SnTe (space group R-3m), +1.5% biaxial strain in the (0001) plane by r2SCAN+rVV10 → unit cell dimension a 4.362 Å, c lattice constant 24.71 Å, volumetric mass density 6.027 g/cm^3, mean NN distance 2.952 Å, shortest Sn nearest-neighbour distance 2.952 Å, maximum first-shell bond length around tin 2.952 Å [expt.: unstrained SnTe (β, cubic, Fm-3m): density 6.445 g/cm³]
InScGaAl2N5 (space group Cm) by DFT (r2SCAN) → unit cell dimension a 16.93 Å, unit-cell parameter b 3.251 Å, c lattice constant 4.640 Å, volumetric mass density 4.775 g/cm^3, mean NN distance 1.947 Å, angle between the a and c axes of the conventional cell 105.7 deg
Cu3SbS4 (space group P-43m, #215), uniaxial strain ε = +2.4% along [111] by DFT (r2SCAN) → unit cell dimension a 5.392 Å, volumetric mass density 4.670 g/cm^3, mean NN distance 2.311 Å, shortest Cu nearest-neighbour distance 2.285 Å, maximum first-shell bond length around copper 2.299 Å, mean ε_trans -0.685 % [expt.: unstrained Cu3SbS4 (famatinite, I-42m): density 4.52 g/cm³]
AlNi2Si2 (space group P-3m1, #164) by DFT (r2SCAN) → unit cell dimension a 3.936 Å, c lattice constant 4.663 Å, volumetric mass density 5.324 g/cm^3, mean NN distance 2.280 Å
LaO2 (space group P-1, #2) by DFT (r2SCAN) → unit cell dimension a 3.950 Å, unit-cell parameter b 6.022 Å, c lattice constant 6.982 Å, volumetric mass density 5.827 g/cm^3, mean NN distance 2.157 Å
AcSeBr (space group P4/nmm, #129) by DFT (r2SCAN) → unit cell dimension a 5.261 Å, c lattice constant 7.473 Å, volumetric mass density 6.195 g/cm^3, mean NN distance 3.182 Å, avg. distance from Se to its 4 NNs 3.078 Å
ScYLa2 (space group Pmmm, #47) by DFT (r2SCAN) → unit cell dimension a 3.812 Å, unit-cell parameter b 4.482 Å, c lattice constant 7.696 Å, volumetric mass density 5.199 g/cm^3, mean NN distance 3.477 Å
La2PtPdP2 (space group P-6m2) by DFT (r2SCAN) → unit cell dimension a 4.247 Å, c lattice constant 8.137 Å, volumetric mass density 8.379 g/cm^3, mean NN distance 2.695 Å
Sr2PdPtAs2 (space group Pc) by DFT (r2SCAN) → unit cell dimension a 6.103 Å, unit-cell parameter b 6.106 Å, c lattice constant 8.097 Å, volumetric mass density 7.445 g/cm^3, mean NN distance 2.749 Å, angle between the a and c axes of the conventional cell 112.1 deg
BiCs2OF5 (space group I4mm, #107) by hybrid DFT (HSE06) → unit cell dimension a 6.607 Å, volumetric mass density 4.503 g/cm^3, mean NN distance 2.285 Å
TaZr2SiC4 (space group P3m1, #156), +3% isotropic strain within the (11-20) plane by DFT (r2SCAN) → unit cell dimension a 3.465 Å, c lattice constant 11.73 Å, volumetric mass density 6.144 g/cm^3, mean NN distance 2.063 Å, shortest C nearest-neighbour distance 2.001 Å, maximum first-shell bond length around carbon 2.243 Å
beta-germanium telluride by DFT (r2SCAN) → unit cell dimension a 5.975 Å, volumetric mass density 6.236 g/cm^3, mean NN distance 2.987 Å [expt.: a = 6.012 Å (diffraction), density 6.14 g/cm³ (halite)]
tetragonal copper cadmium germanium selenide by DFT (r2SCAN) → unit cell dimension a 5.774 Å, c lattice constant 11.08 Å, volumetric mass density 5.646 g/cm^3, mean NN distance 2.440 Å [expt.: a = 5.748, c = 11.053 Å (α, stannite type), density 5.707 g/cm³ (stannite, 300 K, X-ray)]
MoPt2-type Pt2W, at 4 GPa by DFT (r2SCAN) → unit cell dimension a 2.759 Å, unit-cell parameter b 3.943 Å, c lattice constant 8.263 Å, volumetric mass density 21.21 g/cm^3, mean NN distance 2.719 Å, shortest Pt nearest-neighbour distance 2.699 Å
Al2NP (space group Pmn21), +3% biaxial strain in the (001) plane by DFT (r2SCAN) → unit cell dimension a 3.527 Å, unit-cell parameter b 6.356 Å, c lattice constant 5.439 Å, volumetric mass density 2.695 g/cm^3, mean NN distance 2.044 Å, shortest Al nearest-neighbour distance 1.949 Å
CuAu-type copper indium sulfide, -1.5% isotropic strain within the (110) plane by hybrid DFT (HSE06) → unit cell dimension a 3.957 Å, c lattice constant 5.440 Å, volumetric mass density 4.729 g/cm^3, mean NN distance 2.368 Å, shortest In nearest-neighbour distance 2.473 Å, maximum first-shell bond length around indium 2.473 Å [expt.: unstrained CuInS2 (chalcopyrite, I-42d): density 4.75 g/cm³; unstrained CuInS2 (P-4m2): a = 3.932, c = 5.498 Å (single crystal, single-crystal X-ray diffraction)]
In2Sc2YN5 (space group Cm, #8) by DFT (r2SCAN) → unit cell dimension a 10.88 Å, unit-cell parameter b 3.291 Å, c lattice constant 8.013 Å, volumetric mass density 6.331 g/cm^3, mean NN distance 2.268 Å, angle between the a and c axes of the conventional cell 118.9 deg
SrCaO2 (space group P4/mmm) by DFT (r2SCAN) → unit cell dimension a 3.534 Å, c lattice constant 4.993 Å, volumetric mass density 4.253 g/cm^3, mean NN distance 2.497 Å, avg. distance from Ca to its 6 NNs 2.498 Å
ZnHg3MgTe5 (space group R3m, #160), at 6 GPa by DFT (r2SCAN) → unit cell dimension a 4.387 Å, c lattice constant 54.28 Å, volumetric mass density 7.321 g/cm^3, mean NN distance 2.676 Å, shortest Zn nearest-neighbour distance 2.582 Å, maximum first-shell bond length around zinc 2.628 Å
tin monophosphide (space group Cm, #8) by r2SCAN+rVV10 → unit cell dimension a 6.788 Å, unit-cell parameter b 3.920 Å, c lattice constant 8.314 Å, volumetric mass density 4.671 g/cm^3, mean NN distance 2.535 Å, avg. distance from Sn to its 3 NNs 2.535 Å [expt.: SnP (GeP type, tetragonal, I4mm): density 5.68 g/cm³ (high-pressure phase quenched to ambient, powder X-ray diffraction)]
indium antimonide (space group Cmcm, #63) by DFT (r2SCAN) → unit cell dimension a 6.076 Å, unit-cell parameter b 6.160 Å, c lattice constant 18.42 Å, volumetric mass density 6.838 g/cm^3, mean NN distance 2.965 Å, maximum first-shell bond length around antimony 4.057 Å [expt.: InSb (cubic, F-43m): density 5.78 g/cm³]
Cd5MgTe6 (space group C222, #21) by DFT (r2SCAN) → unit cell dimension a 6.543 Å, unit-cell parameter b 19.62 Å, c lattice constant 6.543 Å, volumetric mass density 5.346 g/cm^3, mean NN distance 2.822 Å
VCs2F4 (space group I4/mmm, #139) by DFT (r2SCAN) → unit cell dimension a 4.254 Å, c lattice constant 14.76 Å, volumetric mass density 4.884 g/cm^3, mean NN distance 2.358 Å
Ag2CdSiS4 (space group Pmn21), +0.8% biaxial strain in the (010) plane by hybrid DFT (HSE06) → unit cell dimension a 7.757 Å, unit-cell parameter b 7.016 Å, c lattice constant 6.665 Å, volumetric mass density 4.436 g/cm^3, mean NN distance 2.289 Å, shortest Ag nearest-neighbour distance 2.550 Å [expt.: Ag2CdSiS4 (Pmn21): a = 7.957 Å (single crystal, 294 K, single-crystal X-ray diffraction, on the paper's own axes)]